Calculated properties

orthorhombic ZrRuP, cell setting with b < a < c; r²SCAN; a: 6.449 Å; length of lattice vector b: 3.880 Å; c: 7.318 Å; vs experiment: a = 6.401, b = 3.868, c = 7.32 Å (on the paper's own axes)
NaCl-type GaN with 4.17% Zn and 4.17% Zr substitution on the cation sublattice, fully relaxed Ga44Zn2Zr2N48 supercell, one special quasi-random structure; r²SCAN (remark: not checked against measurements); lattice constant a: 4.246 Å
polar orthorhombic Hf0.75Zr0.25O2 (S.G. 29, Pca21), 4.69% O site vacancies, uncompensated, fully relaxed Hf24Zr8O61 supercell, one special quasi-random structure; r2SCAN+rVV10 (remark: not checked against measurements); lattice constant a: 5.236 Å; unit-cell dimension along the b axis: 5.026 Å; lattice parameter c: 5.035 Å
Si-doped rocksalt AlN with Si on 18.8% of cation sites and charge-compensating cation vacancies on 6.25%, fully relaxed Al36Si9N48 supercell, one special quasi-random structure; r²SCAN (remark: not checked against measurements); lattice constant a: 4.010 Å
o-ZrO2 (Pca2₁, polar), (001)-oriented film, -1% biaxial strain; r²SCAN (remark: not checked against measurements); lattice constant a: 5.233 Å; unit-cell dimension along the b axis: 5.021 Å; lattice parameter c: 5.129 Å
anatase cell of 8 TiO2 units in which gallium replaces 4 of the titanium atoms and 2 oxygen atoms are missing, most stable of the configurations tested, unstressed, P1 space group, axes in the ideal anatase setting with a ≤ b; DFT-LDA (remark: not checked against measurements; the anatase cell is probably only metastable; the anatase cell is partly reconstructed); a: 3.354 Å; length of lattice vector b: 3.716 Å; c: 9.962 Å; unit-cell volume per formula unit (V/Z): 31.03 Å^3; max(abs(α − 90°), abs(β − 90°), abs(γ − 90°)): 1.4 °
wurtzite-type AlN with zinc substituted on 16.7% and zirconium on 16.7% of the cation sites, (0001) film, biaxial strain ε = +1%, one quasi-random cation arrangement in an Al32Zn8Zr8N48 cell; DFT-LDA (remark: not checked against measurements); lattice constant a: 3.232 Å; lattice parameter c: 4.957 Å
wurtzite GaN with Mg on 33.3% of the cation sites and Nb on 16.7% of the cation sites, stress-free, one quasi-random Ga24Mg16Nb8N48 cell; DFT-LDA (remark: not checked against measurements); lattice constant a: 3.276 Å; lattice parameter c: 5.140 Å
LaGaO3 crystallized in a perovskite lattice, space group 62 (Pnma), zero applied stress, pseudo-cubic basis with c ≥ b ≥ a; DFT-LDA (remark: this method missed its lab check); a: 3.846 Å; length of lattice vector b: 3.855 Å; c: 3.855 Å; unit-cell volume per formula unit (V/Z): 57.16 Å^3
periodic (110) heterostructure of rutile-structured TiO2 and HfO2, alternating 1 and 1 cation layers, stress-free, space group Pm, axes of the ideal rutile cell with a ≤ b; GGA-PBEsol (remark: not checked against measurements); a: 4.743 Å; length of lattice vector b: 4.743 Å; c: 3.103 Å; unit-cell volume per formula unit (V/Z): 34.88 Å^3; max(abs(α − 90°), abs(β − 90°), abs(γ − 90°)): 1.4 °
Sc-doped wurtzite AlN with Sc on 25% of cation sites, fully relaxed Al36Sc12N48 supercell, one special quasi-random structure; r2SCAN+rVV10; lattice constant a: 3.220 Å; lattice parameter c: 4.997 Å
(111)-stacked superlattice of perovskite-structured SrTiO3 and LaAlO3, repeat unit of 3 then 1 cation planes, zero applied stress, P1 symmetry, axes a ≤ b ≤ c of the pseudocubic cell; DFT-LDA (remark: not checked against measurements); a: 3.817 Å; length of lattice vector b: 3.817 Å; c: 3.847 Å; unit-cell volume per formula unit (V/Z): 56.04 Å^3; average bond angle at anions shared by neighboring octahedra: 170.0 °; max(abs(α − 90°), abs(β − 90°), abs(γ − 90°)): 0.1 °
rocksalt MgO, (001) epi film fully strained to TiN, SG I4/mmm, pc axes a ≤ b; r2SCAN+rVV10 (remark: not checked against measurements; functionals give different space groups); a: 4.224 Å; length of lattice vector b: 4.224 Å; c: 4.166 Å; unit-cell volume per formula unit (V/Z): 18.58 Å^3
CsCl-type LuIr; RPBE; a: 3.387 Å; vs experiment: a = 3.33 Å (CsCl type)
polar o-ZrO2 co-doped with cation-site Gd (6.25%) and anion-site F (3.12%), fully relaxed Zr30Gd2O62F2 supercell, one special quasi-random structure; r²SCAN (remark: not checked against measurements); lattice constant a: 5.309 Å; unit-cell dimension along the b axis: 5.099 Å; lattice parameter c: 5.127 Å
perovskite SrTiO3:Ba (1 Ba_Sr per 4 f.u.), (001) film at -1% biaxial strain, space group Cmm2, pseudocubic axes a ≤ b; DFT-LDA (remark: not checked against measurements; for one orientation of the dopants); a: 3.840 Å; length of lattice vector b: 3.840 Å; c: 3.917 Å; unit-cell volume per formula unit (V/Z): 57.78 Å^3; average bond angle at anions shared by neighboring octahedra: 174.8 °
Sc-doped wurtzite GaN with Sc on 8.33% of cation sites, (0001) film, biaxial strain ε = +1%, one quasi-random cation arrangement in a Ga44Sc4N48 cell; DFT-LDA (remark: not checked against measurements); lattice constant a: 3.212 Å; lattice parameter c: 5.119 Å
Al0.83Sc0.17N, layered hexagonal, buckling suppressed by constraint, La dopant on 16.7% of cation sites, fully relaxed Al32Sc8La8N48 supercell, one special quasi-random structure; r²SCAN (remark: not checked against measurements); lattice constant a: 3.523 Å; lattice parameter c: 4.556 Å
Be-doped wurtzite ZnO with Be on 25% of cation sites, (0001) film, biaxial strain ε = +3%, one quasi-random cation arrangement in a Zn36Be12O48 cell; r²SCAN (remark: not checked against measurements); lattice constant a: 3.190 Å; lattice parameter c: 4.849 Å
polar Pca2₁ phase of ZrO2 with 6.25 cat.% Ti, (111) film, biaxial strain ε = 0%, one quasi-random cation arrangement in a Zr30Ti2O64 cell; r²SCAN (remark: not checked against measurements); lattice constant a: 5.291 Å; unit-cell dimension along the b axis: 5.048 Å; lattice parameter c: 5.079 Å
CaCuBi in P6_3/mmc, hexagonal; r²SCAN (remark: without dispersion, so weakly bound layers or chains may lie too far apart); a: 4.553 Å; c: 8.305 Å; vs experiment: a = 4.559, c = 8.053 Å (BeZrSi type)
Pca21-phase HfO2 with Zr on 75% of cation sites, the Zr dopants taking adjacent cation planes normal to the polar phase's c axis in succession, fully relaxed Zr24Hf8O64 supercell; DFT-LDA; lattice constant a: 5.206 Å; unit-cell dimension along the b axis: 5.006 Å; lattice parameter c: 5.022 Å
Al0.75Sc0.25N, layered hexagonal, buckling suppressed by constraint, Ga dopant on 8.33% of cation sites, fully relaxed Al32Sc12Ga4N48 supercell, one special quasi-random structure; r²SCAN; lattice constant a: 3.401 Å; lattice parameter c: 4.288 Å
rock-salt MgO with 8 Be for Mg in 16 formula units, one quasi-random cell, stress-free, space group P1, pseudocubic axes a ≤ b ≤ c; DFT-LDA (remark: not checked against measurements; the rock-salt cell is probably only metastable); a: 4.034 Å; length of lattice vector b: 4.048 Å; c: 4.224 Å; unit-cell volume per formula unit (V/Z): 17.21 Å^3; max(abs(α − 90°), abs(β − 90°), abs(γ − 90°)): 3.2 °